First-principles data

In the lab, unstrained Bi0.5Na0.5TiO3 (rhombohedral perovskite, R3c) shows a band gap of 3.07 eV (powder, UV-vis absorption). According to HSEsol, rhombohedral NaBiTi$_2$O$_6$ (space group #146) ((0001) in-plane biaxial strain of +2.4%) has a calculated bandgap energy of 3.84 eV. According to LDA, tetragonal CrCu$_2$ZnN (space group #123) (under biaxial strain of -4.5% in the (001) plane, other dimensions fixed) has a ΔE vs. the undeformed cell of 67.07 meV per atom and an average in-plane stress (tensile positive) of -25.00 GPa.